DFT results

We ran PBE on tetragonal PdO and found that its E_form is -0.45 eV atom⁻¹. In experiments on it, the formation enthalpy is -112.6 kJ/mol, or -0.5835 eV/atom (298 K). When SnBaAg2Se4 (space group I222, orthorhombic) is calculated with PBE, the calculated smallest direct band-gap energy E_g,dir is 0.40 eV. When CuRbO2 (space group Cmcm, orthorhombic) is calculated with r2SCAN, the V/N is 19.4 Å³ per atom. In the lab, CuRbO2 (Cmcm) shows a volume of 19.50 Å³/atom (diffraction). We ran r2SCAN on Be2SiO4 (space group I-4, tetragonal) and found that its E_form is -2.90 eV atom⁻¹. Experiment gives Be2SiO4 (R-3) a formation enthalpy of -2159 kJ/mol (298 K). We ran r2SCAN on Al3Cu2Ni4Mn3 (space group Immm, orthorhombic) and found that its calculated bandgap is 0.00 eV. When ZrMgLa2O6 (space group R-3, rhombohedral) is calculated with the RPA on formation and cohesion (on PBEsol's orbitals) (remark: from hcp Zr), the compound formation energy from RPA total energies is -3.50 eV atom⁻¹. We ran r2SCAN on PbPSe3 (space group P21/c) and found that its E_form is -0.42 eV atom⁻¹. We ran r2SCAN on Ti2TcBe (space group Fm-3m) and found that its net magnetization is 0.00 Bohr magnetons per atom. We ran r2SCAN on Li2Ca5B2N6 (space group P2/m) and found that its density is 2.61 g/cm³, its signed distance to the hull of all other phases (positive above) is 51 meV per atom and its atomisation energy per atom is 4.75 eV atom⁻¹. When WMnTbO6 (space group Pna2_1, orthorhombic) is calculated with r2SCAN+U, the density is 7.83 g/cm³ and the signed distance to the hull of all other phases (positive above) is 2 meV per atom. We ran PBE on NaMn2Br6 (space group C2/m) and found that its V/N is 29.4 Å³ per atom. We ran r2SCAN on ThNpCN (space group P4/nmm) and found that its shear modulus is 70.5 GPa and its modulus of elasticity is 185 GPa. We ran r2SCAN on BaYb2Lu2O6 (space group Cmcm) and found that its V/N is 14.6 Å³ per atom. We ran PBE on BiTeBr (space group P3m1, trigonal) and found that its net magnetization is 0.00 Bohr magnetons per atom. We ran PBE on SnMgBaS4 (space group I-4, tetragonal) and found that its V/N is 28.8 Å³ per atom. When CuAu2O4 (space group P4/m) is calculated with r2SCAN, the density is 8.30 g/cm³, the signed distance to the hull of all other phases (positive above) is 35 meV per atom and the atomisation energy per atom is 3.45 eV atom⁻¹. When MnCrAs (space group P4/nmm, tetragonal) is calculated with PBE, the density is 7.27 g/cm³, the signed distance to the hull of all other phases (positive above) is 67 meV per atom, the atomisation energy per atom is 3.76 eV atom⁻¹ and the electronic density of states at the Fermi level N(E_F) is 0.64 per eV per atom. When AlCu2ZrY (space group P4_2/mnm, tetragonal) is calculated with r2SCAN, the density is 6.04 g/cm³, the signed distance to the hull of all other phases (positive above) is 57 meV per atom, the atomisation energy per atom is 4.56 eV atom⁻¹ and the electronic density of states at the Fermi level N(E_F) is 0.40 per eV per atom. When WPN3 (space group P31m, trigonal) is calculated with r2SCAN (remark: the magnetic order is undecided), the net magnetization is 0.11 Bohr magnetons per atom. When Tl4PtS2Cl2 (space group Pbam) is calculated with r2SCAN, the net magnetization is 0.00 Bohr magnetons per atom. When La2NiMnO6 (space group P21/c) is calculated with HSE06, the calculated smallest direct band-gap energy E_g,dir is 3.56 eV and the density is 6.99 g/cm³. We ran HSE06+D3 on Mg(ClO4)2·2H2O (space group P-1, triclinic) and found that its calculated bandgap is 7.93 eV. When Ca2Si (space group Fm-3m) is calculated with derived from diffusion Monte Carlo on cohesion (with LDA's fixed nodes, against r2SCAN+rVV10), the decrease in E_coh on going to DMC is 0.37 eV atom⁻¹. When CsICl2 (space group Pbcn, orthorhombic) is calculated with r2SCAN+rVV10, the calculated smallest direct band-gap energy E_g,dir is 2.69 eV.